DFT results

At the B3PW91 level, GaInSc2N4 (space group R3m, no. 160) shows a calculated largest gap near EF of 2.480 eV and a calculated E_LUMO − E_HOMO of 2.480 eV. At the HSEsol level, ReCs3O4 (space group Imm2, no. 44) (remark: doubtful) shows a calculated largest gap near EF of 2.978 eV. According to HSE06 hybrid DFT, the point defect Cs_Rb in Rb2SeF4Br2 (space group I4/mmm, no. 139) (1 out of 8) has a calculated largest gap near EF of 2.823 eV and a calculated E_LUMO − E_HOMO of 2.823 eV. According to optB88-vdW, BiSr4Te2Br (space group I4/mmm, no. 139) has a calculated largest gap near EF of 1.329 eV and a calculated E_LUMO − E_HOMO of 1.329 eV. At the HSE06 hybrid DFT level, the point defect Ag_Zn (site 1 of 3) in Zn5Mg2O7 (space group C2/m, no. 12) (1 out of 15) (remark: doubtful) shows a calculated largest gap near EF of 1.720 eV. According to r²SCAN+SOC, GaIn5P4Sb2 (space group C222, no. 21) has a calculated largest gap near EF of 0.244 eV and a calculated E_LUMO − E_HOMO of 0.244 eV. Experiment gives undoped Cu2CdSiS4 (orthorhombic, Pmn21) a band gap of 2.45 eV. According to DFT (PBEsol), Y substituting for Cd in Cu2CdSiS4 (space group Pmn21) (1 in 4) (remark: doubtful: the moment doesn't fit the electron count, so bands are partly filled on this k-mesh) has a calculated largest gap near EF of 1.169 eV and a calculated E_LUMO − E_HOMO of 0.000 eV. According to DD-RSH-CAM, Pb substituting for Sr (10-fold site) in Sr4OCl6 (space group P63mc) (1 in 16) has a calculated largest gap near EF of 6.889 eV and a calculated E_LUMO − E_HOMO of 6.889 eV. At the DD-RSH-CAM level, the point defect Pb_Al in AlWO4 (space group C2/m, no. 12) (1 out of 6) shows a calculated largest gap near EF of 2.036 eV, a calculated E_LUMO − E_HOMO of 2.036 eV, a M_tot per cell of 1 Bohr magnetons and a maximum atom-resolved spin moment of 0.516 Bohr magnetons. According to BEEF-vdW, the point defect Sb_S (site 1 of 2) in a sheet of ZrS2Br2 (25% Sb doping) (remark: doubtful) has a calculated largest gap near EF of 0.891 eV. As measured, GaTe0.5Se0.5 (alloy, monoclinic, C2/m) has a band gap of 1.8 eV (nanostructure, photoluminescence). According to HSE06+D3(BJ), Ga2TeSe (space group P-6m2) has a calculated largest gap near EF of 0.777 eV and a calculated E_LUMO − E_HOMO of 0.777 eV. According to PBEsol+D3, Ga14In2AsP15 (space group Pm, no. 6) has a calculated largest gap near EF of 1.289 eV and a calculated E_LUMO − E_HOMO of 1.289 eV. When undoped In2CaO4 (Pnma) is measured, the band gap is 3.2 eV (powder, approximate, RuO2-loaded photocatalyst). At the r²SCAN+D4 level, the point defect V_Ca (q = 0) in In2CaO4 (space group Cmcm, no. 63) (calculated in a cell of 28 atoms) shows a calculated largest gap near EF of 1.355 eV and a calculated E_LUMO − E_HOMO of 0.057 eV. According to DFT (PBEsol), the point defect Te_I (2-fold site) in Cd3SbClI2 (space group Pm, no. 6) (1 out of 8) has a calculated largest gap near EF of 0.318 eV and a calculated E_LUMO − E_HOMO of 0.000 eV. According to r²SCAN+D3(BJ), the point defect V_Pt (q = 0) (site 2 of 2) in Pt3Rb2S4 (space group Fmmm, no. 69) (calculated in a cell of 36 atoms) has a calculated largest gap near EF of 1.609 eV and a calculated E_LUMO − E_HOMO of 0.042 eV. According to r²SCAN0, CdHgZnSe3 (space group P1) has a calculated largest gap near EF of 1.961 eV and a calculated E_LUMO − E_HOMO of 1.961 eV. At the HSE06 hybrid DFT level, the point defect Cd_In (site 2 of 3) in AlGa3In3Sb7 (space group Cm, no. 8) (1 out of 9) shows a calculated largest gap near EF of 0.533 eV and a calculated E_LUMO − E_HOMO of 0.000 eV. In experiments on undoped InSe (rhombohedral, R3m), the band gap is 1.32 eV (indirect). According to HSE06+D3(BJ), the point defect Hf_In (site 2 of 2) in 3R-InSe (1 out of 14) has a calculated largest gap near EF of 0.824 eV and a calculated E_LUMO − E_HOMO of 0.000 eV. At the PBE0 level, Se substituting for O (site 2 of 3) in Na2ZnSi2O6 (space group Fdd2) (1 in 24) shows a calculated largest gap near EF of 5.207 eV and a calculated E_LUMO − E_HOMO of 5.207 eV. At the HSE06 hybrid DFT level, Be2STe (space group I-42d) shows a calculated largest gap near EF of 2.995 eV and a calculated E_LUMO − E_HOMO of 2.995 eV. When undoped ScNbO4 (monoclinic wolframite-type, P2/c) is measured, the band gap is 4.8 eV (powder, UV-vis diffuse reflectance). According to r2SCAN meta-GGA, Ba substituting for Nb in wolframite-type ScNbO4 (space group P2/c) (1 in 4) has a calculated largest gap near EF of 2.505 eV and a calculated E_LUMO − E_HOMO of 0.000 eV. At the r²SCAN-L level, double perovskite La2MgGeO6 shows a calculated largest gap near EF of 4.499 eV and a calculated E_LUMO − E_HOMO of 4.499 eV. When SnZnCu2Se4 (I-4) is measured, the band gap is 1.0 eV. According to r2SCAN meta-GGA, kesterite SnZnCu2Se4 (space group I-4, no. 82) has a calculated largest gap near EF of 0.370 eV and a calculated E_LUMO − E_HOMO of 0.075 eV. At the HSEsol level, TaRhO4 (space group P2/c, no. 13) shows a calculated largest gap near EF of 2.218 eV and a calculated E_LUMO − E_HOMO of 2.218 eV.